Computed values

- Al2SSe, phosphorus replacing selenium in a sheet, 1 in every 9 substituted: DFT-PBE VBM depth below vacuum 5.6 eV
- orthorhombic AlGa2Sb3 (100) surface in Imm2, 4.3 Å thin film: DFT-PBEsol VBM depth below vacuum 5.0 eV
- trigonal SSeW in P-3m1, atomically thin sheet, 1 ML: PBE+D3(BJ) (remark: doubtful) VBM depth below vacuum 5.0 eV
- zinc-blende CdO (110) surface, 9.1 Å thin film: r2SCAN+D4 VBM depth below vacuum 5.9 eV
- rutile TiO2 in P42/mnm, (100) surface, 4.6 Å film: DFT-PBEsol VBM depth below vacuum 8.0 eV; vs measured: TiO2 (P42/mnm): ionisation energy 8 eV ((110) face)
- Mo3S4Te4W, atomically thin sheet: DFT-PBEsol (remark: doubtful) VBM depth below vacuum 5.8 eV
- monoclinic BiSb3Te6 in Pm, atomically thin sheet, 1 ML: PBE+D3(BJ) VBM depth below vacuum 5.0 eV
- 4H-S2Sn, atomically thin sheet, 1 ML: PBEsol+D3(BJ) VBM depth below vacuum 6.8 eV; vs measured: S2Sn (P-3m1): ionisation energy 6.54 eV
- Sr2MgH6 in P-3m1, (10-10) surface, 4.7 Å film: PBE0@PBE VBM depth below vacuum 3.5 eV
- monoclinic GaS3Sb3SeTe2 in Cm, atomically thin sheet, 2-layer slab: r2SCAN+D3(BJ) (remark: doubtful) VBM depth below vacuum 5.8 eV
- GeSiC2 in I-42d, (110) surface, 9.5 Å film, hydrogen-capped: DFT-PBE VBM depth below vacuum 4.8 eV
- AlAs, (10-10) film, about 14 Å thick: PBE+D3(BJ) VBM depth below vacuum 5.3 eV
- marcasite-type FeP2 in Pnnm, (010) surface, 14.1 Å film: r2SCAN+rVV10 (remark: doubtful) VBM depth below vacuum 5.5 eV
- O3-type CrNaS2 (11-20) surface, 7.1 Å thin film: DFT-PBE VBM depth below vacuum 3.9 eV
- PbSnO2 in P4mm, sheet, 2 layers: rev-vdW-DF2 (remark: doubtful) VBM depth below vacuum 3.3 eV
- monoclinic As2Se3 in P21/c, atomically thin sheet, 3-layer slab: hybrid DFT (HSE06) VBM depth below vacuum 5.5 eV